First-principles data

According to r2SCAN meta-GGA, the (001) surface of monoclinic Sr₂FeTaO₆ (P2₁/c, No. 14) has a surface energy σ of 1.3 J m⁻². At the r²SCANh level, Cu2HgSiTe2Se2 (Fmm2) shows a computed smallest direct gap of 0.83 eV, a ρ_calc of 6.34 g/cm3 and an energy relative to competing phases of 29 meV atom⁻¹. According to r2SCAN meta-GGA, tetragonal Mg₂HgCdS₄ (I4̄2m, No. 121) has a ρ_calc of 4.22 g/cm3, an energy relative to competing phases of 27 meV atom⁻¹ and an energy of cohesion of 3.17 eV per atom. According to r2SCAN meta-GGA, hexagonal Sc₆RhTe₂ (P6̄2m, No. 189) has a ratio of the second-largest to the largest principal plasma energy of 0.54, a total solar absorptance of a smooth, flat surface of 48 %, a visible light transmittance of a film 10 nm thick of 39 %, a plasmonic quality factor −ε1/ε2 at 633 nm of 0.18, a spectral reflectance at 633 nm of 52 % and a reflectance difference between polarizations at 633 nm of 6 points. At the r2SCAN meta-GGA level, SrIrO4 (C2/c) shows a shear modulus μ of 30 GPa and a Young's modulus of 78 GPa. At the r²SCAN+rVV10 level, chalcopyrite ZnSnSb₂ shows a ρ_calc of 5.72 g/cm3, an energy relative to competing phases of -41 meV atom⁻¹ and an energy of cohesion of 2.77 eV per atom. As measured, it has a density of 5.752 g/cm³ (chalcopyrite, X-ray). At the r2SCAN meta-GGA level, the (103) surface of orthorhombic Sc₂ZrN₃ (Immm, No. 71) shows a workfunction of 2.1 eV. At the r2SCAN meta-GGA level, Ta8Mo (I4/mmm) shows a shear modulus μ of 71 GPa and a Young's modulus of 191 GPa. At the HSE06+D3 level, SiSe2 (P-3m1) shows a V/N of 20 A^3/atom. Measurements on SiSe2 (Ibam) find a volume of 28.28 Å³/atom (diffraction). At the r2SCAN meta-GGA level, cubic Sc₂AgAl (Fm3̄m, No. 225) shows a V/N of 20 A^3/atom. At the r2SCAN meta-GGA level, tetragonal AgHg₂AlS₄ (I4̄2m, No. 121) shows a K0 of 63 GPa. At the rev-vdW-DF2 level, orthorhombic ScSe₃ (Cmcm, No. 63) shows a net spin moment of 0.0 μB/atom. According to r²SCAN+rVV10, monoclinic CuCdGaS₃ (Cm, No. 8) has a V/N of 20 A^3/atom. According to HSE06 hybrid DFT, ScAl3N4 (Pmn21) has an enthalpy of formation of -1.5 eV per atom. At the Meep, on r²SCAN+U with the gap of HSE06 level, tetragonal NiTiTeO₆ (P4₂nm, No. 102) shows a wire-grid polarisation extinction ratio for 248 nm light of 18.6 dB and a WGP transmittance at 248 nm of 54 %. At the r2SCAN meta-GGA level, orthorhombic Ca₃Ga₂Si₂ (Immm, No. 71) shows a ρ_calc of 3.19 g/cm3, an energy relative to competing phases of -1 meV atom⁻¹, an energy of cohesion of 3.65 eV per atom and a DOS at the Fermi level of 0.24 per eV per atom. At the r2SCAN meta-GGA level, PbFCl-type BaHCl shows a κL along a at room temperature (BTE, r2SCAN) of 4.12 W/m·K, a r2SCAN lattice thermal conductivity κL in the b direction at room temperature from the phonon Boltzmann equation of 4.12 W/m·K, a r2SCAN BTE lattice thermal conductivity along c at room temperature of 2.52 W/m·K, a κ-weighted median phonon MFP (r2SCAN, BTE, 300 K) of 16.3 nm, an average lattice thermal conductivity κL at room temperature without isotope scattering (Boltzmann transport equation, r2SCAN) of 3.62 W/m·K and a four-phonon scattering fraction for heat-carrying modes at room temperature from the Boltzmann transport equation with r2SCAN of 10.6 %. At the r2SCAN meta-GGA level, Mn2ScO6 (P42/mnm) shows a V/N of 10 A^3/atom. According to HSEsol, Ga2SbP (P-4m2) has an enthalpy of formation of -0.3 eV per atom. At the r2SCAN meta-GGA level, AgZn2BO4 (I-42m) shows a V/N of 10 A^3/atom. At the r2SCAN meta-GGA level, the (310) surface of monoclinic Y₅Au₂ (C2/c, No. 15) shows a surface energy σ of 1.2 J m⁻². According to Boltzmann equation in r²SCAN, with Ta's mass set to 49, wolframite InTaO₄ (temperature: 300, grain: 20, mass of: Ta, mass: 49.0) has a relative coherence contribution to the lattice thermal conductivity at room temperature (BTE, r2SCAN, one element's mass changed) of 2.97 %, a r2SCAN BTE 4ph share of heat-carrying phonon scattering at room temperature with mass substitution on one element of 3.6 %, a mean free path above which phonons carry half of the heat at room temperature (Boltzmann transport equation, r²SCAN, altered mass for one element) of 54.8 nm, a r2SCAN phonon thermal conductivity in the a direction at room temperature from Boltzmann transport theory with one element's mass artificially altered of 11.62 W/m·K, a κL along b at room temperature (r2SCAN, phonon BTE, modified mass for one element) of 8.61 W/m·K and a c-axis lattice thermal conductivity at room temperature from the Boltzmann transport equation in r2SCAN with the atomic mass of one element altered of 14.34 W/m·K. At the HSE06 hybrid DFT level, Ga2GeTe (I-42d) shows a computed band gap Eg of 1.0 eV. At the G0W0@r²SCAN level, cubic Sc₃Ge (Pm3̄m, No. 221) shows a τe at 2 eV (G₀W₀) of 3.2 fs, an electron IMFP at 2 eV (G0W0) of 0.9 nm, an electron IMFP at 5 eV (G0W0) of 0.189 nm, a G0W0 quasiparticle lifetime of holes 2 eV below the Fermi level of 4.4 fs and a hole λ_inel (2 eV, G₀W₀) of 1.2 nm. At the r²SCAN+rVV10 level, orthorhombic Ba₂Si₅N₈ (Pmn2₁, No. 31) shows a shear modulus μ of 109 GPa and a Young's modulus of 272 GPa. According to r2SCAN meta-GGA, monoclinic Al₂Si₂O₇ (C2/c, No. 15) has a Debye velocity vD of 5.77 km s⁻¹, a max. P-wave velocity VP over all directions of 10.40 km s⁻¹, a min. single-crystal sound speed (all directions) of 4.49 km s⁻¹, a Zac (polycrystalline) of 29.0 MRayl and a Cahill–Watson–Pohl κL,min at room temperature of 1.56 W/m·K. At the HSE06 hybrid DFT level, InP3O9 (Cc) shows a κL along the highest-κL direction (BTE, HSE06, 300 K) of 1.55 W/m·K. According to r²SCAN with the gap of G0W0@r²SCAN, with independent particles, olivine-type Mg₂SnSe₄ (gap: G0W0, wavelength: 532, height: 106) has a largest principal refractive index at 532 nm of 2.74. At the r²SCAN+rVV10 level, the (001) surface of orthorhombic BaGe₂O₅ (Cmce, No. 64) shows a surface energy σ of 0.5 J m⁻². According to r2SCAN meta-GGA, rhombohedral LaAlO₃ has an optical dielectric constant calculated with r2SCAN of 4.40. As measured, it has an electronic permittivity of 4.51 (perovskite, single crystal, FTIR reflectivity with factorized TO-LO fit). At the r2SCAN meta-GGA level, L12 CoNi3 (Pm-3m) shows a maximum local magnetic moment of 2.08 μB, a μ_0M_s of 1.14 T, a spin polarization ratio at the Fermi energy (absolute value) of 80 % and an energy by which FM order is favored over the best competing order of 70 meV per magnetic atom. Measurements on Co0.25Ni0.75 (alloy, fcc, Fm-3m) find a saturation moment per atom of 0.876 μB (298 K). Measurements on CoNi3 (alloy, Fm-3m) find an ordered moment of 1.9 μB (for Co, neutron diffuse scattering). At the r2SCAN meta-GGA level, tetragonal MoCr₄ (I4/m, No. 87) shows a net spin moment of 0.0 μB/atom.